DFT results

[HSEsol] Zn₃La₃Si₂Ge [R32]: average volume per atom = 22.3 Å³/atom
[PBEsol] GeSi₂C₃ [Cm], +1% (001) biaxial strain: average volume per atom = 11.4 Å³/atom
[vdW-DF3-opt1] Rh₃WTi₂ [P4/mmm]: average volume per atom = 14.5 Å³/atom
[r²SCAN] ThCr2Si2-type Ni₂LaAs₂, -1.5% (001) biaxial strain: average volume per atom = 17.3 Å³/atom
[r²SCAN] AuBa₂N [R3m]: average volume per atom = 28.1 Å³/atom
[vdW-DF3-opt1] SnCuPdZr [F4̄3m]: average volume per atom = 17.0 Å³/atom
[HSE06] Pt₅CdAs [P4/mmm]: average volume per atom = 16.2 Å³/atom
[r²SCAN] yttrium orthoferrite [R3̄c]: average volume per atom = 11.4 Å³/atom; vs expt.: YFeO3 (Pnma): volume 11.19 Å³/atom (diffraction)
[optB86b-vdW] Zn₂PtY₃ [P3̄m1]: average volume per atom = 21.6 Å³/atom
[PBEsol] wakefieldite (yttrium orthovanadate), uniaxial [001] strain of +1.5%: average volume per atom = 13.2 Å³/atom; vs expt.: unstrained YVO4 (I41/amd): volume 13.28 Å³/atom (diffraction)
[MS-B86bl] PtTi₂Si₂ [P4/mbm]: average volume per atom = 14.7 Å³/atom
[r2SCAN+D3(BJ)] GaInTeS₂ [Cmc2₁]: average volume per atom = 25.5 Å³/atom
[HISS] NbVSe5 [Pnma]: average volume per atom = 31.9 Å³/atom
[HSE06] BaSrLaNbO6 [Cm]: average volume per atom = 15.6 Å³/atom
[HISS] WNb₂ [P3̄m1]: average volume per atom = 17.0 Å³/atom
[HSE06] Zr8AlIn [P4/m]: average volume per atom = 22.3 Å³/atom
[AM05] Ga₂AgLiS₄ [I4̄]: average volume per atom = 20.6 Å³/atom
[mBEEF] ordered In₀.₂₅Al₀.₇₅Sb [P4̄3m], at p = 3 GPa: average volume per atom = 29.2 Å³/atom
[AM05] InRh₃CaGe [P6̄m2]: average volume per atom = 18.3 Å³/atom
[PBEsol] RuScCa₂O₆ [Fm3̄m] (remark: not the ground state; doubtful): average volume per atom = 12.1 Å³/atom
[PET-OMat-S (machine-learned potential)] BiLaNa₂Te₃S [Pm]: average volume per atom = 32.3 Å³/atom
[r²SCAN] Mg₂Ca₆O [Fm3̄m]: average volume per atom = 29.9 Å³/atom
[r²SCAN] CuK₃O₂ [Ibam]: average volume per atom = 19.8 Å³/atom
[SevenNet-l3i5 (machine-learned potential)] ilmenite-type sodium manganese trichloride, +3% (112̄0) biaxial strain: average volume per atom = 24.8 Å³/atom; vs expt.: unstrained NaMnCl3 (R-3): volume 23.36 Å³/atom (diffraction)